{"compound": "CoAl6Ge2", "space_group": "P-6, No. 174", "system": "under uniaxial strain of -4.5% in the [11-20] direction", "method": "DFT (r2SCAN)", "volume [Å³/atom]": 16}
{"compound": "W2Ru5Al", "space_group": "Amm2, No. 38", "method": "hybrid DFT (HSE06)", "volume [Å³/atom]": 14}
{"compound": "FeCo2Ni9", "space_group": "P4/mmm, No. 123", "system": "pressurized to 4 GPa", "method": "DFT (r2SCAN)", "volume [Å³/atom]": 11}
{"compound": "C16H4Cl4N4", "space_group": "P-1, No. 2", "system": "biaxially strained by +0.5% in the (010) plane", "measured": "unstrained C16H4Cl4N4 (P-1): volume 12.89 Å³/atom (296 K, diffraction)", "method": "r²SCAN+D3(BJ)-ATM", "volume [Å³/atom]": 13}
{"compound": "Fe12Ga2SiGe", "space_group": "I4/mmm", "system": "no spin", "method": "DFT-PBEsol", "volume [Å³/atom]": 11}
{"compound": "BaSrZr2O6", "space_group": "Imm2, No. 44", "system": "under uniaxial strain of +1% in the [100] direction", "method": "PET-MAD-S 1.6 (machine-learned potential)", "volume [Å³/atom]": 14}
{"compound": "C3H3BrN2S3", "space_group": "P2_1/m, No. 11", "system": "biaxially strained by -1.5% in the (001) plane", "method": "r²SCAN+D3(BJ)", "volume [Å³/atom]": 16}
{"compound": "LiSmPd2P2", "space_group": "P-3m1, No. 164", "system": "under uniaxial strain of -2.4% in the [1-100] direction", "method": "DFT-PBEsol", "volume [Å³/atom]": 16}
{"compound": "Ti2Co3Ag2", "space_group": "R3m, No. 160", "method": "MACE-MPA-0 (machine-learned potential)", "volume [Å³/atom]": 15}
{"compound": "PtRu2NiGe4", "space_group": "Pm", "method": "DFT (r2SCAN)", "volume [Å³/atom]": 15}
{"compound": "Sc3As2Bi", "space_group": "P6_3/mmc, No. 194", "method": "MACE-MPA-0 (machine-learned potential)", "volume [Å³/atom]": 23}
{"compound": "CdHg3Zn4Se8", "space_group": "P3m1, No. 156", "system": "biaxially strained by +1.6% in the (10-10) plane", "method": "Stillinger-Weber (force field)", "volume [Å³/atom]": 26}
{"compound": "Ti3V3MoCo", "space_group": "R-3, No. 148", "method": "DFT (r2SCAN)", "volume [Å³/atom]": 14}
{"compound": "Cs2HgSnS4", "space_group": "C2, No. 5", "method": "hybrid DFT (HSE06)", "volume [Å³/atom]": 33}
{"compound": "L12-ordered Fe3Pt", "system": "biaxially strained by -0.5% in the (111) plane", "measured": "unstrained Fe3Pt (Pm-3m): volume 12.97 Å³/atom (diffraction)", "method": "DFT-PBEsol", "volume [Å³/atom]": 12}
{"compound": "W2NiPt", "space_group": "Pmmm, No. 47", "method": "EAM (force field)", "remark": "doubtful: it relaxed to a cell whose proportions differ from the given one's by over 8%", "volume [Å³/atom]": 15}
{"compound": "LaY2RhPd2In3", "space_group": "Amm2", "method": "mBEEF", "volume [Å³/atom]": 22}
{"compound": "stannite Cu2CdGeSe4", "space_group": "I-42m, No. 121", "method": "DFT-PBEsol", "volume [Å³/atom]": 23}
{"compound": "WIrO4", "space_group": "Cmmm, No. 65", "method": "PET-OMAD-S (machine-learned potential)", "volume [Å³/atom]": 11}
{"compound": "Nb3Ni2Si3Ge", "space_group": "Cm, No. 8", "method": "PET-OMat-S (machine-learned potential)", "volume [Å³/atom]": 14}
{"compound": "W3N", "space_group": "P6_322, No. 182", "method": "DFT (r2SCAN)", "volume [Å³/atom]": 13}
{"compound": "TiPtNi2Si4", "space_group": "Pm", "method": "PET-OMat-S (machine-learned potential)", "volume [Å³/atom]": 14}
{"compound": "LaAuS2", "space_group": "Pc, No. 7", "method": "DFT-PBEsol", "volume [Å³/atom]": 27}
{"compound": "Hf3Rh2PdAl3", "space_group": "P-62m", "system": "-3% biaxial strain in the (0001) plane", "method": "DFT-PBEsol", "volume [Å³/atom]": 16}